crystal & space group & system & functional & cell volume per atom [Å³/atom] & experiment \\
\hline
copper calcium gallium selenide CuCa$_2$GaSe$_4$ & I$\bar{4}$2m & - & PBEsol+D3(BJ) & 26.5 & - \\
cubic SrTiO$_3$ & Pm$\bar{3}$m & - & optB88-vdW & 12.1 & volume 11.85 Å³/atom (diffraction) \\
rock-salt CsF & Fm-3m & - & DFT-r2SCAN & 27.4 & volume 27.11 Å³/atom (diffraction) \\
chromium tantalum sulfide CrTaS$_4$ & Cmmm & +1.5% uniaxial strain along [010] & DFT-PBEsol & 18.6 & - \\
HfGa$_4$ intermetallic & Im$\bar{3}$m & - & DFT-PBEsol & 23.7 & - \\
V8CN & P4/mmm & at 6 GPa & DFT-PBE & 12.0 & - \\
strontium copper arsenide SrCu$_4$As$_2$ & R$\bar{3}$m & -1% biaxial strain in the (0001) plane & MACE-MPA-0 (machine-learned potential) & 17.0 & unstrained SrCu4As2 (R-3m): volume 17.08 Å³/atom (diffraction) \\
magnesium zinc sulfide Mg$_3$ZnS$_4$ & Cmmm & at 6 GPa & PET-OMat-S (machine-learned potential) & 16.4 & - \\
magnesium zinc oxide MgZnO$_2$ & P3m1 & - & DFT-PBE & 12.3 & - \\
TiSnTe4 & Imma & - & DFT-PBEsol & 29.4 & - \\
zirconium oxide ZrO$_2$ & Pca2$_1$ & +1% biaxial strain in the (100) plane & PET-MAD-S 1.6+D3(BJ) (machine-learned potential) & 11.4 & unstrained ZrO2 (Pca21): volume 11.28 Å³/atom (diffraction) \\
zinc oxide ZnO & P6$_3$mc & - & DFT-PBE & 12.4 & - \\